Simulation summary

W (space group Fd-3m), +1.5% biaxial strain in the (001) plane by GGA-PBEsol → calculated E$_{gap}$ 0.00 eV [lab value: unstrained W (Im-3m): band gap 0 eV (a metal, no gap)]
chalcopyrite silver aluminum sulfide, +3% shear strain between [110] and [001] by HSE → calculated E$_{gap}$ 3.17 eV [lab value: unstrained AgAlS2 (chalcopyrite, I-42d): band gap 3.13 eV]
GaAl$_{3}$Cd$_{2}$S$_{8}$ (space group C2) by HSE → ρ$_{calc}$ 3.276 g cm⁻³, mean nearest-neighbor separation 2.301 Å, unit cell dimension a 7.925 Å, lattice parameter b 10.20 Å, c-axis length 7.924 Å, interaxial angle β in the conventional cell 90.00 degrees
Nb6AlGa (space group Pm-3) by HSE03 → D(E) averaged from about 0.2 eV below to about 0.2 eV above E$_{F}$ 1.096 states/eV per atom